First-principles data

PBE predicts that WReO6 (space group P4/mmm) (at 6 GPa) has a volume of 13.5 Å³/atom.
PET-OMat-S (machine-learned potential) predicts that PdSiC (space group F-43m) has a volume of 13.5 Å³/atom.
PBE+D3(BJ) gives Cd2SSe (space group P3m1, trigonal) (ε_biax = -2.4% in the (0001) plane) a volume of 26.0 Å³/atom.
PBEsol predicts that Pt2AlAgF12 (space group P-1, triclinic) has a volume of 13.3 Å³/atom.
SevenNet-0+D3(BJ) (machine-learned potential) predicts that hexagonal Gd2O3 (+2.4% axial strain in the [0001] direction) has a volume of 14.3 Å³/atom. When unstrained Gd2O3 (Ia-3) is measured, the volume is 15.70 Å³/atom (diffraction).
PBEsol gives nickeline (NiAs) (space group P63/mmc) (at 15 GPa) a volume of 12.8 Å³/atom. As measured, NiAs (P63/mmc) at ambient pressure has a volume of 14.07 Å³/atom (diffraction).
MACE-MPA-0 (machine-learned potential) gives HfZr3Ba4O12 (space group P4/mmm, tetragonal) a volume of 15.3 Å³/atom.
PBEsol gives Zn3PbSe2Te2 (space group Cm, monoclinic) a volume of 27.7 Å³/atom.
PBE gives rock-salt TiC (space group Fm-3m) a volume of 10.2 Å³/atom. In the lab, it shows a volume of 10.13 Å³/atom (diffraction).
PBE gives NaCl-type NaBr (+1% axial strain in the [001] direction) a volume of 27.5 Å³/atom. Experimentally, unstrained NaBr (Fm-3m) has a volume of 26.64 Å³/atom (diffraction).
PBEsol predicts that Ru2O3 (space group R-3c, rhombohedral) has a volume of 10.3 Å³/atom.
PBEsol gives CuAgS (space group P4/nmm, tetragonal) (at a pressure of 8 GPa) a volume of 14.4 Å³/atom. As measured, CuAgS (Pmc21) at ambient pressure has a volume of 17.58 Å³/atom (13 K, diffraction).
MACE-MPA-0 (machine-learned potential) predicts that Pt7Co2Fe3 (space group P-4m2, tetragonal) has a volume of 14.3 Å³/atom.
SevenNet-l3i5 (machine-learned potential) predicts that CrNbHfN3 (space group P3m1, trigonal) has a volume of 10.5 Å³/atom.
PBE gives Pb4AuRh (space group I422, tetragonal) (ε_biax = +2% in the (001) plane) a volume of 25.3 Å³/atom.
PBE predicts that Sc2YN3 (space group C2/m, monoclinic) (C2/m site ordering, fraction of unlike pairs = 44%) has a volume of 12.5 Å³/atom.